DFT results

With DFT (PBE), we obtain for a nanosheet of cadmium(II) fluoride (CdF2) a mean in-plane stiffness (2D Young's modulus) of 37.39 N/m.
With GFN1-xTB (tight binding), we obtain for SnPb3Te4 (tin lead telluride) [Pm-3m, #221] a B0 of 101 GPa.
With DFT (PBE), we obtain for CuZn4O5 (copper zinc oxide) [R3m, #160] a net magnetic moment μ of 0.05 μB per atom.
With DFT-LDA, we obtain for AgGaSeS [I212121, #24] (-3% biaxial (001) strain at constant perpendicular cell length) an electron band mass of 0.09 m_e.
With DFT-LDA, we obtain for CsSnI2Br [P4/mmm, #123] (+0.8% equibiaxial strain in (001)) a volume per atom of 42.2 Å³ per atom.
Calculations on L10 FePt [P4/mmm] (+1% biaxial strain in the (001) plane, other dimensions held) with MEAM (force field) yield an E(ε) − E(0) of 4.215 meV per atom and an average in-plane stress (tensile positive) of 4.928 GPa.
With TASK, we obtain for ordered Cd0.5Hg0.5S [Pmn21, #31] a theoretical direct band gap of 1.477 eV.
With LAK, we obtain for Sn2BiTaO6 (tin bismuth tantalum oxide) [R-3, #148] a formation enthalpy of -1.91 eV/atom.
With DFT (PBE), we obtain for Cd3B2Pb3C2 [P-6m2, #187] (external pressure of 4 GPa) a volume per atom of 19.0 Å³ per atom.
Calculations on MoSeTe [P-6m2, #187] (+3.6% equibiaxial strain in (0001)) with rev-vdW-DF2 yield a volume per atom of 24.0 Å³ per atom.
Calculations on CoPdF4 (cobalt palladium fluoride) [Cmmm, #65] with LAK (remark: doubtful: it includes the strain energy of another functional's geometry) yield a formation enthalpy of -1.90 eV/atom.
With SevenNet-0 (machine-learned potential), we obtain for TiMoGe (titanium molybdenum germanide) [R3m, #160] a formation enthalpy of -0.12 eV/atom.
Calculations on CuAu-ordered GaP0.5As0.5 with PET-OMAD-S (machine-learned potential) yield a volume per atom of 21.4 Å³ per atom.
With MACE-MPA-0 (machine-learned potential), we obtain for Sr2ZrTiO6 (strontium zirconium titanium oxide) [Pmm2, #25] a volume per atom of 13.8 Å³ per atom.
Calculations on Al4TeSeS2 [P3m1, #156] (external pressure of 3 GPa) with LAK yield a theoretical band gap Eg of 0.74 eV.
In experiments on InP (P63mc), the band gap is 1.42 eV (nanostructure, 300 K, photoluminescence). Calculations on wurtzite indium(III) phosphide (uniaxial strain ε = +3% along [0001]) with DFT (PBE) yield a theoretical band gap Eg of 0.28 eV.
Calculations on MgMnSe2 [Cm] (+0.5% biaxial strain in the (001) plane) with DFT (PBE) yield a unit cell dimension a of 15.57 Å, a unit-cell edge length b of 4.255 Å, a unit cell dimension c of 9.927 Å, a volumetric mass density of 3.720 g cm⁻³, a ⟨dNN⟩ of 2.565 Å and a smallest first-neighbour distance of selenium of 2.544 Å.
With DFT-LDA, we obtain for FePtPdNi [Pmmm] a net magnetic moment μ of 1.14 μB per atom.
With optB88-vdW, we obtain for BaSrPt2O6 (barium strontium platinum oxide) [P-6m2, #187] an electron band mass of 0.90 m_e.
With DFT (r2SCAN), we obtain for the Pt-Au compound Pt3Au [Cmmm, #65] (remark: doubtful: it includes the strain energy of another functional's geometry) a formation enthalpy of 0.06 eV/atom.
With DFT (PBEsol), we obtain for Ba2CaWS6 (barium calcium tungsten sulfide) [I4/m, #87] (-3% biaxial (001) strain at constant perpendicular cell length) an average in-plane stress (tensile positive) of -4.564 GPa.
With DFT (r2SCAN), we obtain for α-calcium difluoride an orientationally averaged effective hole mass (harmonic average) of 2.005 m_e.
With r2SCAN+D3(BJ), we obtain for AlB7N8 [Pmm2, #25] a formation enthalpy of -1.16 eV/atom.
With SevenNet-0 (machine-learned potential), we obtain for layered lithium cobaltate (uniaxial strain ε = +1.5% along [0001]) an E(ε) − E(0) of 0.594 meV per atom and a σ_uniaxial (tensile > 0) of 1.537 GPa.
With DFT (PBEsol), we obtain for Zr3SiO8 [Cmmm] a lowest ω_opt(Γ) (< 0 if imaginary) of -60.37 cm^-1, an average high-frequency dielectric constant of 4.979 and a directionally averaged long-wavelength refractive index of 2.231.
Calculations on ordered WS0.25Se1.75 [P3m1, #156] with PBE+D3(BJ) yield a volume per atom of 19.5 Å³ per atom.
Calculations on B2NP [R3m, #160] with AM05 yield a volume per atom of 8.7 Å³ per atom.
With HSE06@PBE, we obtain for HfZrSe4 [P21/m] a theoretical band gap Eg of 1.63 eV.
Calculations on ordered HgSe0.5Te0.5 [P3m1, #156] (at the lattice parameters of Cd2SeTe) with DFT (PBE) (remark: without LO-TO splitting) yield a highest phonon wavenumber at q = 0 (without LO–TO splitting) of 158 cm^-1.
Calculations on ordered In0.5Al0.5Sb [P-4m2, #115] (under uniaxial strain of +1% in the [100] direction, other dimensions fixed) with PET-MAD-S 1.6 (machine-learned potential) yield an E(ε) − E(0) of 0.792 meV per atom and a σ_uniaxial (tensile > 0) of 0.796 GPa.
Calculations on ZrIr [Pm-3m] with DFT (PBEsol) (remark: doubtful) yield a density of electronic states g(E) within roughly 0.2 eV on either side of the Fermi level of 1.021 states/eV per atom and a mean magnitude of the group velocity on the Fermi surface of 5.078 10⁵ m/s.
With PET-MAD-S 1.6 (machine-learned potential), we obtain for ordered Ge0.75Si0.25 [Cm, #8] (+3% biaxial (001) strain at constant perpendicular cell length) an E(ε) − E(0) of 19.07 meV per atom and an average in-plane stress (tensile positive) of 4.314 GPa.